Calculated properties

| crystal | space group | system | expt. | method | remark | result |
|---|---|---|---|---|---|---|
| Si₃Sb₄ | Fd-3m, no. 227 | - | - | MS2 | - | formation enthalpy 0.5 eV/atom |
| Ni₂PtSi₆ | P-3m1, no. 164 | - | - | GGA-PBE | - | density of states within about 0.2 eV of the Fermi energy 0.309 states/eV per atom |
| Mg₄GeSiO₈ | P3m1, no. 156 | uniaxial strain ε = -1.6% along [0001] | - | PET-MAD-S 1.6 (machine-learned potential) | - | volume per atom 11 A^3/atom |
| MoNbSe₄ | Cm, no. 8 | - | - | r2SCAN+D3(BJ) | - | minimum first-shell distance around Nb 2.568 Å; longest Nb–neighbour distance in the first coordination sphere 2.591 Å |
| ReVS₂Te₂ | P-6m2, no. 187 | - | - | PBE+D3(BJ) | - | formation enthalpy -0.4 eV/atom |
| B2 HfRu | Pm-3m | -3% biaxial strain in the (110) plane | - | MACE-MPA-0 (machine-learned potential) | without LO-TO splitting | maximum zone-center phonon frequency (no LO-TO splitting) 180 1/cm |
| MoW₂O₉ | P-3m1, no. 164 | - | - | r²SCAN | - | cell length a 5.379 Å; c 6.586 Å; D_calc 6.115 g/cm^3; average distance from each atom to its closest neighbor 1.899 Å; minimum first-shell distance around Mo 1.896 Å; longest Mo–neighbour distance in the first coordination sphere 1.896 Å |
| ordered Sc₀.₈In₀.₂N | Immm, no. 71 | uniaxial strain ε = -1.2% along [001] | - | GGA-PBEsol | - | calculated smallest direct gap 0.779 eV |
| GeSi4C5 | P3m1 | -0.5% biaxial strain in the (0001) plane | - | HSE06@PBE | - | calculated band gap 2.2 eV |
| VTaN₂ | Pmm2, no. 25 | - | - | GGA-PBEsol | doubtful | density of states within about 0.2 eV of the Fermi energy 0.098 states/eV per atom |
| FeNi | P-6m2, no. 187 | sheared by +3% between the [1-100] and [0001] axes | unstrained Fe0.5Ni0.5 (alloy, Fm-3m): saturation moment per atom 1.65 μB (magnetisation) | optB88-vdW | - | net magnetization 1.6 Bohr magnetons per atom |
| cubic disodium sulfide | - | (001) biaxial strain, ε = -1.6% | unstrained Na2S (Fm-3m): volume 23.39 Å³/atom (diffraction) | PET-OMat-S (machine-learned potential) | - | volume per atom 23 A^3/atom |